First-principles data

| crystal | space group | case | theory | remark | result | lab value |
|---|---|---|---|---|---|---|
| Au3 Pd1 Ta2 | P4mm, no. 99 | - | r2SCAN | - | density 17.38 g/cm³; mean distance to the nearest neighbour 2.799 Å; lattice constant a 3.421 Å; lattice constant c 8.643 Å; mean distance from the Ta site to its 10 nearest neighbours 2.832 Å | - |
| Hf2CSb | P63/mmc | - | r2SCAN | without LO-TO splitting | highest zone-center phonon 558 cm⁻¹ | - |
| Al2 As1 P1 | P3m1, no. 156 | in the Ga2PAs lattice | HISS | without LO-TO splitting | highest zone-center phonon 490 cm⁻¹ | - |
| MgHg2ZnTe4 | Pmm2 | - | r²SCAN+D3(BJ) | - | computed band gap 0.80 eV | - |
| C1 La4 S2 | Cmmm, no. 65 | - | r²SCAN+SOC | - | volume 28.0 Å³ per atom | - |
| MgAlGaSnAs4 | I-4 | at 4 GPa | PBEsol | - | lowest optical phonon at the zone centre (negative if imaginary) 54.43 cm⁻¹ | - |
| C2 Si1 Ti1 | R3m, no. 160 | - | r²SCANh | - | computed band gap 2.11 eV | - |
| N1 P1 S2 Y4 | P2/m, no. 10 | - | vdW-DF | - | volume 20.7 Å³ per atom | - |
| Mn1 P1 | Cmcm, no. 63 | - | TM | doubtful: the cell isn't fully relaxed | formation energy -0.31 eV per atom | Mn1 P1 (CoP type): formation enthalpy -23 kcal/mol (298 K) |
| Mo2 Se2 Te4 W1 | P3m1, no. 156 | (0001) plane strained biaxially by -2% | HSE06 | - | computed smallest direct gap 1.144 eV | - |
| Ge1 Pb2 S8 Si1 | C2/m, no. 12 | - | HSE12s | - | computed band gap 0.25 eV | - |
| Li2 O4 Rh1 Tl1 | P2/m, no. 10 | - | PBEsol | doubtful | mean electronic relative permittivity 7.925; long-wavelength refractive index (mean over directions) 2.815 | - |
| γ′-Ni4N | - | (001) plane strained biaxially by -1.6% | PBEsol | - | magnetic moment 0.26 μB per atom | - |
| beta-ZrMo2O8 | - | ε = -2.4% along [010], all other strain components zero | PBEsol | - | energy relative to the unstrained cell 2.708 meV/atom; uniaxial stress, positive in tension -2.874 GPa | - |
| Al1 Ir1 Ru1 Zr1 | F-43m, no. 216 | - | r2SCAN | doubtful: the gap is so narrow that the bands may be inverted | hole mass (harmonic mean over directions) 0.106 m_e | - |
| C1 N2 Nb1 W2 | Imm2, no. 44 | - | r²SCAN+SOC | - | density of states within about 0.4 eV of the Fermi level 0.334 states/eV per atom | - |
| Ga2 In2 P1 Sb3 | P3m1, no. 156 | -1.6% axial strain in the [0001] direction | r2SCAN | - | lattice constant a 4.376 Å; lattice constant c 14.23 Å; density 5.384 g/cm³; mean distance to the nearest neighbour 2.639 Å; shortest distance from In to its first shell of neighbours 2.544 Å; longest distance from In to its first shell of neighbours 2.779 Å | - |
| Al1 Cu1 Ni1 Ti1 | F-43m, no. 216 | - | MACE-MPA-0 (machine-learned potential) | without LO-TO splitting | highest zone-center phonon 283 cm⁻¹ | - |
| BaGa2H2 | P-3m1 | - | mBEEF | - | volume 18.1 Å³ per atom | volume 17.40 Å³/atom (diffraction) |
| Ge1 Ir6 Pb5 | R32, no. 155 | - | r2SCAN | - | volume 20.2 Å³ per atom | - |
| Au1 Rb1 S2 | P4/mbm, no. 127 | - | HSEsol | - | computed smallest direct gap 2.544 eV | - |
| Pb5GeSe6 | C2/m | - | MACE-MPA-0 (machine-learned potential) | - | bulk modulus 45 GPa | - |
| C1 Ga1 O1 Y1 | R-3m, no. 166 | in the YAlCO lattice | HSE12 | - | lowest optical phonon at the zone centre (negative if imaginary) 96.17 cm⁻¹ | - |
| Br2 H1 Y1 | P6_3/mmc, no. 194 | - | rVV10 | - | volume 22.4 Å³ per atom | - |